* Zr<sub>5</sub>ZnSn<sub>3</sub> (space group P6<sub>3</sub>/mcm): DFT (r2SCAN) total magnetic moment per atom 0.0 μB per atom
* CoNb<sub>3</sub>S<sub>6</sub> (space group P6<sub>3</sub>22): r2SCAN+rVV10 atomic volume 17 Å3/atom
* CuMg2GaS4 (space group I-42m): r2SCAN+rVV10 atomic volume 20 Å3/atom
* CuCd<sub>2</sub>InSe<sub>4</sub> (space group Cm): DFT (r2SCAN) rigidity modulus 18 GPa, elastic modulus 48 GPa
* PbZrS<sub>3</sub> (space group Pnma): HSE06+D3 calculated E<sub>g</sub> 1.7 eV
* Ti2SbP (space group P63/mmc): DFT (r2SCAN) rigidity modulus 77 GPa, elastic modulus 190 GPa
* MnFeGa (10-10) surface (space group P6<sub>3</sub>/mmc): DFT (r2SCAN) specific surface energy 1.8 J/m^2
* Sc<sub>6</sub>Co<sub>2</sub>Ge (space group Immm): DFT (r2SCAN) ρ<sub>calc</sub> 4.42 g/cm³, E<sub>compound</sub> − E<sub>competing</sub> phases 42 meV per atom, cohesive energy per atom 4.53 eV/atom, total DOS at the Fermi energy 0.47 per eV per atom
* Mo<sub>2</sub>S<sub>3</sub> (space group P2<sub>1</sub>/m): DFT (r2SCAN) rigidity modulus 65 GPa, elastic modulus 162 GPa
* gamma-MoC (space group P-6m2), partner: Fe(110): a learned potential, on a structure that it relaxed and DFT didn't W<sub>ad</sub> on Fe(110) (MLIP energies and geometry, not DFT-relaxed) 4.93 J/m^2
* P<sub>2</sub>Cl<sub>4</sub> (space group P-1): an optimally tuned hybrid calculated E<sub>g</sub> 4.6 eV
* MgAl<sub>2</sub>S<sub>4</sub> (space group I-4): hybrid DFT (HSE06) calculated E<sub>g</sub> 4.4 eV; vs observed: MgAl2S4 (Pnma): optical gap = 4.33 eV (at 13 K, by optical absorption, on a single crystal)